crystal & symmetry & case & functional & remark & result & measured \\
\hline
cesium hexafluoroosmate(V) & No. 166 & - & r²SCAN & doubtful: two programs disagree under PBEsol & CBM effective mass 5.41 m₀ & - \\
MnRbS$_{2}$ & No. 119 & at the lattice parameters of RbMnSe$_{2}$ & SCAN+rVV10 & - & theoretical band gap 0.00 eV & - \\
Cd$_{4}$HgS$_{4}$Te & No. 8 & +0.8% (001) biaxial strain & SevenNet-0+D3(BJ) (machine-learned potential) & - & elastic strain energy 0.497 meV per atom; direction-averaged in-plane stress σ$_{ip}$ (positive for tension) 0.367 GPa & - \\
copper germanium selenide & No. 9 & shear strain of +1.2% between the [100] and [010] directions & r²SCAN & - & average nearest-neighbor distance 2.385 Å; min. Ge–1NN distance 2.370 Å; maximum distance from Ge to its first-shell neighbors 2.507 Å & - \\
Ag$_{2}$CsRbTe$_{2}$ & No. 164 & - & HSE06 & - & calculated density 5.200 g/cm^3; average nearest-neighbor distance 3.159 Å; a-axis lattice constant 4.839 Å; c lattice constant 10.85 Å; average Cs-site bond length (12 nearest neighbors) 3.972 Å & - \\
Fe$_{2}$HfO$_{9}$Sr$_{3}$ & No. 123 & - & LDA & doubtful: it includes the strain energy of another functional's geometry & formation energy from the elements -2.92 eV/atom & - \\
CdHgS2 & Pmc21 & - & MACE-MPA-0 (machine-learned potential) & - & energy relative to the Pna21 ordering 0.438 meV per atom & - \\
AlCuGa$_{4}$Te$_{8}$ & No. 111 & - & HSE06 & - & theoretical min. direct gap 0.821 eV & - \\
BaRh3Zn2 & P6/mmm & -2.4% biaxial strain in the (0001) plane & OFR2 & doubtful: the average over energy may be far from the value at the Fermi level itself, and can even change the other way & density of states within about 0.2 eV of the Fermi energy 1.100 states/eV per atom & - \\
stannite Cu$_{2}$HgSiTe$_{4}$ & No. 121 & ε_[100] = +1%, uniaxial & r²SCAN50 & - & theoretical min. direct gap 2.945 eV & - \\
NiMoF6 & R-3 & -1.2% uniaxial strain along [0001] & HSE06 & - & a-axis lattice constant 5.246 Å; c lattice constant 13.73 Å; calculated density 4.090 g/cm^3; average nearest-neighbor distance 1.957 Å; min. Mo–1NN distance 1.950 Å; maximum distance from Mo to its first-shell neighbors 1.950 Å & - \\
Cd$_{2}$PbSe$_{4}$Zn & No. 6 & Pm-ordered, unlike-pair fraction 62% & B1WC & - & theoretical band gap 1.34 eV & - \\
hexagonal Co$_{3}$CeB$_{2}$ & P6/mmm & +3% biaxial strain in the (0001) plane & GAM & - & volume per atom 11.1 Å³ per atom & unstrained Co3CeB2 (P6/mmm): volume 11.23 Å³/atom (diffraction) \\
Fe$_{4}$HfTa & No. 164 & - & PBEsol+DMFT & - & max. long-lived d moment (PM state) 0.816 μ_B; largest instantaneous d-shell magnetic moment 1.998 μ_B; m*/m$_{band}$ 1.978 & - \\
lutetium sulfide & No. 166 & (0001)-plane biaxial strain: +2%, cell clamped out of plane & rev-vdW-DF2 & - & CBM effective mass 0.59 m₀ & - \\
V11Mn & Immm & - & r²SCAN & - & bulk modulus K 202 GPa & - \\
GaO$_{2}$SSb & No. 99 & - & MS1 & - & volume per atom 15.7 Å³ per atom & - \\
C$_{18}$H$_{10}$Cl$_{2}$O$_{2}$S$_{2}$ & No. 2 & pressure: 4.5 GPa & rVV10 & doubtful: the cell isn't fully relaxed & CBM effective mass 4.21 m₀ & - \\
calcium stannate & No. 148 & -1.5% (0001) biaxial strain & r²SCAN & - & volume per atom 13.2 Å³ per atom & unstrained CaSnO3 (R-3): volume 13.29 Å³/atom (diffraction) \\
Pt5Ni3 & R-3m & - & BEEF-vdW & - & formation energy from the elements -0.05 eV/atom & - \\
monoclinic barium bismuthate & No. 12 & pressure: 3 GPa & PBEsol & - & volume per atom 16.0 Å³ per atom & BaBiO3 (C2/m) at ambient pressure: volume 16.51 Å³/atom (diffraction) \\
Ni$_{3}$Pd$_{8}$Pt & No. 1 & - & PET-OMat-S (machine-learned potential) & - & volume per atom 14.4 Å³ per atom & - \\
F$_{6}$IrZn & No. 148 & - & TM & - & magnetic moment per atom 0.12 μB/atom & - \\
Bi$_{2}$Se$_{9}$Si$_{3}$ & No. 176 & - & SevenNet-0+D3(BJ) (machine-learned potential) & - & formation energy from the elements -0.27 eV/atom & - \\
AuBa$_{4}$Pt$_{2}$Zn & No. 187 & +0.8% (11$\bar{2}$0) biaxial strain & WC & - & volume per atom 36.0 Å³ per atom & - \\
In$_{7}$Pd$_{3}$ & No. 229 & - & r²SCAN & - & volume per atom 21.5 Å³ per atom & - \\
Se$_{10}$Ti$_{4}$Zr & No. 164 & - & r²SCAN+D3(BJ) & - & volume per atom 22.5 Å³ per atom & - \\
Al$_{2}$Ga$_{4}$InSb$_{7}$ & No. 160 & -1.5% (0001) biaxial strain & r²SCAN & - & elastic strain energy 5.185 meV per atom; direction-averaged in-plane stress σ$_{ip}$ (positive for tension) -1.851 GPa & - \\
KCd2InS4 & I-42m & - & PBEsol & - & elastic stiffness c13 40.57 GPa; elastic stiffness c33 31.04 GPa; elastic stiffness c44 15.04 GPa; ν$_{H}$ 0.394; longitudinal acoustic velocity (polycrystalline average) 3.397 km s⁻¹; transverse sound velocity v$_{t}$ of the polycrystalline aggregate 1.420 km s⁻¹ & - \\
ZrMn4In & F-43m & spins tetrahedral & PBEsol & - & density of states within about 0.2 eV of the Fermi energy 1.402 states/eV per atom; highest spin moment of any atom 0.693 μ_B; energy relative to the ferromagnetically initialized state 4.956 meV per Mn atom & - \\
AsHf$_{4}$Rh$_{4}$Sb$_{3}$ & No. 215 & at the lattice parameters of Ti$_{4}$Rh$_{4}$Sb$_{3}$As & HSE06 & - & theoretical band gap 1.70 eV & - \\
Mo$_{3}$SSe$_{7}$W & No. 6 & - & rev-vdW-DF2 & - & volume per atom 20.2 Å³ per atom & - \\